{"formula": "BiScO4", "sg": "I41md", "xc": "r2SCAN meta-GGA", "low-frequency dielectric constant": 17.8}
{"formula": "MgSnO3 (magnesium metastannate)", "sg": "R3c", "xc": "r²SCANh", "low-frequency dielectric constant": 10.3, "measured": "MgSnO3 (phase not stated): static permittivity 33 (ceramic, 293 K, at 1 MHz)"}
{"formula": "SrGd2O4", "sg": "Pnma", "xc": "r²SCAN, with HSE06's ε∞", "low-frequency dielectric constant": 22.5}
{"formula": "baddeleyite-type tantalum oxynitride", "xc": "r²SCANh", "low-frequency dielectric constant": 24.0}
{"formula": "GdTiTaO6", "sg": "P312", "xc": "r²SCAN+U, with HSE06's ε∞", "low-frequency dielectric constant": 31.6, "measured": "GdTiTaO6 (phase not stated): static permittivity 39.9 (ceramic, microwave frequency)"}
{"formula": "Sc4V2O9", "sg": "P-3c1", "xc": "r²SCAN+U, with HSE06's ε∞", "low-frequency dielectric constant": 25.1}
{"formula": "chalcopyrite magnesium silicon phosphide", "sg": "I-42d", "xc": "r²SCANh", "low-frequency dielectric constant": 9.6}
{"formula": "Cd2Sb2O7 (cadmium pyroantimonate)", "sg": "Fd-3m", "xc": "HSE06 hybrid DFT", "low-frequency dielectric constant": 13.8}
{"formula": "MgBeGe2P4", "sg": "I-4", "xc": "B3LYP", "low-frequency dielectric constant": 10.5}
{"formula": "rhombohedral Al4C3", "sg": "R-3m", "xc": "HSE06 hybrid DFT", "low-frequency dielectric constant": 15.8}
{"formula": "Na2ZnGeO4", "sg": "Pc", "xc": "r²SCAN+rVV10", "low-frequency dielectric constant": 6.0}
{"formula": "Zn2SiO4", "sg": "I-42d", "xc": "r²SCANh", "low-frequency dielectric constant": 8.6, "measured": "Zn2SiO4 (R-3): static permittivity 6.6 (polycrystal, millimetre-wave dielectric measurement)"}
{"formula": "In2TiO5 (indium titanate)", "sg": "Pnma", "xc": "HSE06 hybrid DFT", "low-frequency dielectric constant": 22.5}
{"formula": "TiGeO4", "sg": "Cmmm", "xc": "r²SCANh", "low-frequency dielectric constant": 48.0}
{"formula": "MgBeTe2", "sg": "I-42d", "xc": "r²SCANh", "low-frequency dielectric constant": 7.9}
{"formula": "HfGeS3", "sg": "Pnma", "xc": "r²SCAN+rVV10", "low-frequency dielectric constant": 15.7}
{"formula": "CdAlSbTe", "sg": "R3m", "xc": "HSE06+D3", "low-frequency dielectric constant": 10.4}
{"formula": "Ag2MgSnS4", "sg": "P-42m", "xc": "r²SCAN+rVV10", "low-frequency dielectric constant": 8.4}
{"formula": "Li4TaNb3O12", "sg": "R3", "xc": "HSE06 hybrid DFT", "low-frequency dielectric constant": 36.0}
{"formula": "Ba2BiInSe5", "sg": "Cmc21", "xc": "r²SCAN+rVV10", "low-frequency dielectric constant": 22.5}
{"formula": "orthorhombic calcium metatantalate", "xc": "r²SCANh", "low-frequency dielectric constant": 38.6, "measured": "CaTa2O6 (phase not stated): static permittivity 21.2 (ceramic, sintered at 1600 C)"}
{"formula": "BiAl(BO3)2", "sg": "C2", "xc": "PBE0", "low-frequency dielectric constant": 6.3}
{"formula": "Ba2PbCeO6", "sg": "R-3", "xc": "HSE06 hybrid DFT", "low-frequency dielectric constant": 32.6}
{"formula": "Ba2SmInSe5", "sg": "Cmc21", "xc": "r²SCAN+rVV10", "low-frequency dielectric constant": 13.4}